First-principles data

* Fe2CoNi in Pmm2: r2SCAN+rVV10 N(E) within ~0.4 eV of E_F 0.788 states/eV per atom, spin polarization around the Fermi energy -67.21 %, maximum spin magnetic moment on a single atom 2.815 μB
* SnSSe in Imm2: PBE+D3(BJ) N(E) within ~0.4 eV of E_F 0.391 states/eV per atom
* orthorhombic NbMoSi4 in Cmme: LAK N(E) within ~0.4 eV of E_F 0.253 states/eV per atom
* trigonal TaSi5C6 in P3m1: r2SCAN meta-GGA N(E) within ~0.4 eV of E_F 0.177 states/eV per atom
* orthorhombic Co3NiSi8 in Pmmm, uniaxially strained by +3% along [001]: SCAN N(E) within ~0.4 eV of E_F 0.259 states/eV per atom
* klockmannite copper(II) selenide, +1% equibiaxial strain in (0001): DFT (PBEsol) N(E) within ~0.4 eV of E_F 0.349 states/eV per atom, strain energy 2.342 meV atom⁻¹, mean in-plane normal stress in the tension-positive convention 1.993 GPa
* rhombohedral Au2AgSn3 in R-3c: DFT (PBEsol) N(E) within ~0.4 eV of E_F 0.363 states/eV per atom
* Ti3Mo3CN5 in P3m1: AM05 N(E) within ~0.4 eV of E_F 0.485 states/eV per atom
* HfZrN2 in Amm2: DFT (PBEsol) N(E) within ~0.4 eV of E_F 0.251 states/eV per atom
* rhombohedral ZrTa6C7 in R-3m, +1.5% equibiaxial strain in (0001): DFT (PBEsol) N(E) within ~0.4 eV of E_F 0.300 states/eV per atom, strain energy 9.634 meV atom⁻¹, mean in-plane normal stress in the tension-positive convention 9.034 GPa
* orthorhombic CoNi3Si8 in Pmmm, +1% equibiaxial strain in (001): DFT (PBE) N(E) within ~0.4 eV of E_F 0.220 states/eV per atom, strain energy 2.205 meV atom⁻¹, mean in-plane normal stress in the tension-positive convention 2.681 GPa
* monoclinic ZrTiSn2Te8 in P2/m: DFT-LDA N(E) within ~0.4 eV of E_F 0.568 states/eV per atom
* orthorhombic Ba3SrSi8 in Cmmm: PBEsol+D3 N(E) within ~0.4 eV of E_F 0.501 states/eV per atom
* trigonal NbSeTe in P3m1: r2SCAN meta-GGA (remark: doubtful) N(E) within ~0.4 eV of E_F 0.764 states/eV per atom
* hexagonal Na2V3S6Te in P-62m, [0001], [1-100] shear strain component = +2.25%: DFT (PBEsol) N(E) within ~0.4 eV of E_F 0.403 states/eV per atom, strain energy 0.209 meV atom⁻¹, tangential stress 0.165 GPa
* In3AlP2N2 in Cm: DFT (PBE) N(E) within ~0.4 eV of E_F 0.114 states/eV per atom, configurational energy (Amm2 ordering taken as zero) 21.28 meV atom⁻¹
* orthorhombic RuMnO4 in Pmmm: DFT (PBEsol) N(E) within ~0.4 eV of E_F 0.541 states/eV per atom, spin polarization around the Fermi energy -2.16 %, maximum spin magnetic moment on a single atom 2.517 μB
* rhombohedral V2Nb3Ta2C7 in R3m, uniaxially strained by -2% along [0001]: r2SCAN meta-GGA N(E) within ~0.4 eV of E_F 0.399 states/eV per atom, strain energy 5.620 meV atom⁻¹, uniaxial tensile stress (negative in compression) -8.736 GPa
* tetragonal Fe2PtMn9 in P4/mmm, using the Fe2PtNi9 cell parameters: WC (remark: doubtful) N(E) within ~0.4 eV of E_F 1.456 states/eV per atom
* Hf2ZrTi3N6 in Cm, -2% biaxial strain in the (001) plane: DFT (PBEsol) N(E) within ~0.4 eV of E_F 0.355 states/eV per atom, strain energy 14.94 meV atom⁻¹, mean in-plane normal stress in the tension-positive convention -11.35 GPa
* orthorhombic manganese tungstate in Cmmm, (110)-layered antiferromagnetic order: DFT (PBEsol) N(E) within ~0.4 eV of E_F 0.331 states/eV per atom, maximum spin magnetic moment on a single atom 3.626 μB, E − E_FM (FM-initialized reference) -50.74 meV per Mn atom; vs expt.: MnWO4 (P2/c): ordered moment 4.6 μB (for Mn, at a low temperature, by neutron powder diffraction, on a polycrystal)
* Sc3P2 in P4/m, -1.5% biaxial strain in the (001) plane: DFT-LDA N(E) within ~0.4 eV of E_F 0.852 states/eV per atom
* PbSi5C5Sn in P3m1, -0.8% biaxial strain in the (0001) plane: DFT-LDA N(E) within ~0.4 eV of E_F 0.132 states/eV per atom
* trigonal Sn2Si6C5Ge3 in P3m1, [1-100], [0001] shear strain component = +4.5%: GFN1-xTB (tight binding) N(E) within ~0.4 eV of E_F 0.134 states/eV per atom, strain energy 0.038 meV atom⁻¹, tangential stress 0.222 GPa